First-principles data

r2SCAN gives the neutral Te_i defect in Hg2Zn3Te5 (Cm) (cell size N_atoms = 30) a largest displacement magnitude among host-lattice atoms of 1.482 angstrom.

vdW-DF-cx gives the neutral Pt_i defect in Pt5AlSn (P4/mmm) (cell size N_atoms = 28) a DOS near EF (about ±0.4 eV) of 0.453 states/eV per atom.

SevenNet-l3i5 (machine-learned potential) predicts that LaVOSe2 (C2/m) has a mean atomic volume of 20.0 Å³/atom. As measured, it has a volume of 19.20 Å³/atom (293 K, diffraction).

PET-OMat-S (machine-learned potential) predicts that the (001) surface of Y5InSe4 (I4/m) (8.7 Å film) has a surface energy γ of 0.43 J/m2.

r2SCAN gives the (0001) η-TiNi3 surface (thickness t = 10.3 Å) a ⟨dNN⟩ of 2.458 angstrom, a slab thickness between the outermost nuclei of 8.172 angstrom and a shortest nearest-neighbor distance of 2.434 angstrom.

BEEF-vdW gives the (100) MoPtNi2 surface (I-4m2) (thickness t = 3.6 Å) a DOS near EF (about ±0.2 eV) of 1.281 states/eV per atom.

r2SCAN gives the neutral Zn_Sr defect in BaSrZnWO6 (F-43m) (cell size N_atoms = 40) (remark: doubtful: the cell's symmetry or starting geometry may have kept it from a lower structure) an average outward displacement of the defect's nearest neighbors of -0.020 angstrom and a largest displacement magnitude among host-lattice atoms of 0.028 angstrom.

HISS gives the (101) MgZrN2 surface (I41/amd) (thickness t = 16.0 Å) an EA of 2.56 eV.

HSE12 gives the neutral V_H defect (site 2 of 2) in CsH4AlO2F4 (C2/c) (cell size N_atoms = 24) a calculated maximum bandgap in the neighbourhood of the Fermi energy of 4.620 eV, a calculated occupied-unoccupied gap of 4.423 eV and a net spin magnetic moment per cell of 1 μ_B.

r²SCAN+D3(BJ) gives a neutral Al vacancy (site 1 of 2) in Al3B2As5 (I-4m2) (50-atom cell, from the pure elements) (remark: doubtful: it includes the strain energy of another functional's geometry) an E_form of 2.84 eV.

r2SCAN predicts that the (010) surface of Ta3Mo (Immm) (4.6 Å film) has a work function φ of 4.65 eV.

HSE06 gives HfZrTa2Sn2 (Fmm2) a calculated energy band gap of 0.00 eV.